DFT results

- gadolinium orthoferrite (GdFeO3): PBE+U formation energy -2.83 eV per atom; vs measured: formation enthalpy -1370 kJ/mol (compiled experimental thermochemistry)
- PdPt3 in Pm-3m: PBE formation energy -0.03 eV per atom